| formula | space group | case | experiment | functional | remark | mean atomic volume [Å^3/atom] |
|---|---|---|---|---|---|---|
| BaSrZn4 | P6/mmm, No. 191 | - | - | PBEsol | - | 25.4 |
| sodium hexafluorostannate | P-31m, No. 162 | - | - | PET-MAD-S 1.6 (machine-learned potential) | - | 13.4 |
| AgZnAsO4 | I-4 | - | - | MACE-MPA-0 (machine-learned potential) | - | 15.7 |
| SrH4O2Cl2 | C2/m, No. 12 | - | SrH4O2Cl2 (C2/c): volume 13.43 Å³/atom (300 K, diffraction) | HSE06 | doubtful: it relaxed to a cell whose proportions differ from the given one's by over 8% | 18.8 |
| La2AgIn3 | P3m1, No. 156 | at 1.5 GPa | - | HISS | - | 27.1 |
| Ba3PtAu2P3 | R32, No. 155 | - | - | PBEsol | - | 24.4 |
| rock-salt calcium selenide | Fm-3m, No. 225 | +0.5% uniaxial strain along [111] | - | PET-OMat-S (machine-learned potential) | - | 26.6 |
| TiWS2Te2 | P3m1, No. 156 | - | - | rVV10 | - | 23.1 |
| ScV3Ru4 | P4/mmm, No. 123 | - | - | HSEsol | - | 13.4 |
| MgLaRhGe2 | I-4m2, No. 119 | - | - | r²SCAN+SOC | - | 19.8 |
| MoHf2C3 | P3m1, No. 156 | - | - | PET-OMat-S (machine-learned potential) | - | 14.8 |
| Ga4As2BiP | I-4, No. 82 | +1.6% biaxial strain in the (110) plane | - | GFN1-xTB (tight binding) | - | 27.2 |
| HfZr2TiN4 | Cmmm, No. 65 | - | - | HSE06 | - | 11.2 |
| Ga5As4Bi | Imm2, No. 44 | - | - | PET-OMat-S (machine-learned potential) | - | 25.6 |
| BaP3 | C2/m, No. 12 | - | - | r2SCAN | - | 24.9 |
| NbOsSb | F-43m, No. 216 | - | - | r2SCAN | - | 19.9 |